orthorhombic Gd2Rh3Al9 [Cmcm, #63]
functional: PBE+U
magnetic moment: 0.00 μB/atom

trigonal PdTe2 [P-3m1, #164], shear strain of +2.25% between the [1-100] and [0001] directions
functional: optB88-vdW
density of states within about 0.2 eV of the Fermi level: 0.530 states/eV per atom
energy relative to the unstrained cell: -0.365 meV/atom
shear stress: 0.196 GPa

orthorhombic TaNbO4 [Pmmm, #47]
functional: PBEsol
elastic Debye temperature: 526.9 K

monoclinic Fe2Ni [C2/m, #12], -0.5% equibiaxial strain in (001)
functional: MEAM (force field)
volume: 11.6 Å³/atom

orthorhombic Ag2Cu2Al [Immm, #71], -1.2% equibiaxial strain in (100)
functional: r2SCAN
density of states within about 0.2 eV of the Fermi level: 0.263 states/eV per atom
energy relative to the unstrained cell: 2.216 meV/atom
mean in-plane stress, positive in tension: -1.895 GPa

tetragonal AlTaO4 [I-4m2, #119]
functional: PBE
density: 6.394 g/cm³
mean distance to the nearest neighbour: 1.951 Å
lattice constant a: 3.838 Å
lattice constant c: 9.586 Å
mean distance from the Al site to its 4 nearest neighbours: 1.948 Å
expt.: AlTaO4 (alumotantite, Pbcn): density 7.47 g/cm³

AlBN2 [Amm2]
functional: LDA
remark: doubtful: it includes the strain energy of another functional's geometry
formation energy: -1.08 eV/atom

trigonal CdMgSSe [P3m1, #156], +0.5% equibiaxial strain in (11-20)
functional: rSCAN
hole mass (harmonic mean over directions): 0.482 m_e

rhombohedral Sr3Fe2Al7 [R-3m, #166]
functional: PBE
magnetic moment: 0.00 μB/atom

tetragonal Li2NbSe2 [P-4m2, #115], +0.8% equibiaxial strain in (001)
functional: MACE-MPA-0 (machine-learned potential)
remark: doubtful: it relaxed to a cell whose proportions differ from the given one's by over 8%
volume: 20.8 Å³/atom

monoclinic CuIn4 [C2/m, #12], external pressure of 1.5 GPa
functional: PBE
density of states within about 0.2 eV of the Fermi level: 0.452 states/eV per atom

trigonal HfTiN2 [P-3m1, #164]
functional: PBEsol
volume: 10.4 Å³/atom

AlN, uniaxially strained by -1% along [0001]
functional: GW (G₀W₀@PBEsol)
remark: doubtful: the result may have an error that comes from the set-up or the analysis
calculated band gap: 5.92 eV
expt.: unstrained AlN (wurtzite, P63mc): band gap 6.2 eV (300 K, direct)

orthorhombic SnSiO4 [Cmmm, #65]
functional: PBEsol
lowest optical phonon at the zone centre (negative if imaginary): 135.0 cm⁻¹

CuInCr4S8 [F-43m]
functional: MACE-MPA-0 (machine-learned potential)
formation energy: -0.66 eV/atom

tetragonal Ba3ZrTi2O9 [P4/mmm, #123], -3% equibiaxial strain in (100)
functional: HSE03
calculated band gap: 3.01 eV

monoclinic Sc4Se3Te3 [P2/m, #10]
functional: PBE+D3(BJ)
remark: doubtful
electron effective mass: 0.39 m_e

SrZnNF [P4/nmm]
functional: PBEsol
shear modulus (Hill average): 28.86 GPa
Young's modulus (Hill average): 77.90 GPa
elastic constant C11: 151.0 GPa
elastic constant C12: 54.05 GPa
elastic constant C13: 52.44 GPa

rhombohedral Sb2Se2Te [R-3m, #166], uniaxially strained by -1.5% along [1-100]
functional: HSE06@PBE
calculated band gap: 0.43 eV

orthorhombic Au2NiIn [Pmmm, #47]
functional: PET-OMat-S (machine-learned potential)
formation energy: -0.09 eV/atom

Ni [Fm-3m]
functional: PBE
volume: 10.9 Å³/atom
expt.: volume 10.94 Å³/atom (293 K, diffraction)

HfTi2GeO8 [Pmmm]
functional: PBEsol
calculated band gap: 1.27 eV

orthorhombic B6N5P [Amm2, #38]
functional: PBE+D3(BJ)
lattice constant a: 6.695 Å
lattice constant b: 2.607 Å
lattice constant c: 13.78 Å
density: 2.291 g/cm³
mean distance to the nearest neighbour: 1.483 Å

trigonal AlGa2SbAs2 [P3m1, #156], +1% equibiaxial strain in (10-10)
functional: HSE06
remark: doubtful: it includes the strain energy of another functional's geometry
energy relative to the unstrained cell: 3.311 meV/atom

CuAu-ordered Ga2PAs [P-4m2], on the lattice of Al2PAs
functional: HSE03
calculated band gap: 1.74 eV
expt.: unstrained Ga2PAs (alloy, F-43m): band gap 2.0 eV (300 K)

monoclinic GaAl7P8 [Pm, #6]
functional: LDA
electron effective mass: 0.32 m_e

monoclinic Fe2IrNi [P2/m, #10]
functional: LDA
remark: not the ground state
calculated band gap: 0.00 eV

trigonal LaScAl2O6 [P-3m1, #164]
functional: PBEsol
hole mass (harmonic mean over directions): 1.681 m_e

MgNiClBr3, sheet
functional: PBEsol
formation energy: -1.12 eV/atom

Al2S3 [R-3c], +3% biaxial strain in the (0001) plane, other dimensions held
functional: PBE
mean distance to the nearest neighbour: 2.451 Å
shortest distance from Al to its first shell of neighbours: 2.451 Å
longest distance from Al to its first shell of neighbours: 2.504 Å

hexagonal ScCdGe [P63mc, #186]
functional: r2SCAN
volume: 19.7 Å³/atom

1T-RhTe2 [P-3m1, #164]
functional: revPBE
density of states within about 0.2 eV of the Fermi level: 0.597 states/eV per atom
mean Fermi velocity: 5.324 10⁵ m/s